1. In2CS [R3m]: DFT (PBE) volume 21.4 Å³ per atom
2. Al3 In2 N7 Sc2 [R3m], +1.5% isotropic strain within the (0001) plane: DFT (PBEsol) volume 10.6 Å³ per atom
3. Pb1 S1 Se1 Zn1 [P4/mmm]: AM05 volume 22.5 Å³ per atom
4. Mo3C2Si [P63/mmc]: SevenNet-l3i5 (machine-learned potential) volume 12.1 Å³ per atom
5. Hf1 Si8 Ta1 Ti2 [Pm], 4 GPa: PET-MAD-S 1.6 (machine-learned potential) volume 14.3 Å³ per atom
6. Ni1 O1 [Fm-3m], -3% isotropic strain within the (110) plane: DFT (PBE) volume 9.1 Å³ per atom; vs experimental value: unstrained Ni1 O1 (Fm-3m): volume = 9.11 Å³/atom (diffraction)
7. In2CrF4 [I4/mmm]: r²SCAN+rVV10 volume 16.9 Å³ per atom
8. CaSrTi2O6 [Amm2]: DFT (PBE) volume 12.2 Å³ per atom
9. Na2 O1 [Pn-3m]: DFT (PBE) volume 21.6 Å³ per atom; vs experimental value: Na2 O1 (Fm-3m): volume = 14.25 Å³/atom (diffraction)
10. Nb3 Si2 Ta3 [R32]: MACE-MPA-0 (machine-learned potential) volume 16.5 Å³ per atom
11. O6 Si2 Ti1 [C2], 10 GPa: rigid-ion Morse (force field) volume 11.6 Å³ per atom
12. Hg2 S3 Zn1 [I-4m2]: r2SCAN meta-GGA volume 23.7 Å³ per atom
13. Mo3 S8 Ti1 [P-6m2]: r²SCAN+D3(BJ) volume 18.1 Å³ per atom
14. K2NiF4-type Ca<sub>2</sub>GeO<sub>4</sub>: DFT (PBEsol) volume 11.6 Å³ per atom; vs experimental value: Ca2GeO4 (Pnma): volume = 14.46 Å³/atom (295 K, diffraction)
15. Mo1 Se8 W3 [Imm2]: PBE+D3(BJ) volume 19.8 Å³ per atom
16. B1 Mn2 Si1 [Pmn2<sub>1</sub>]: MACE-MPA-0 (machine-learned potential) volume 10.1 Å³ per atom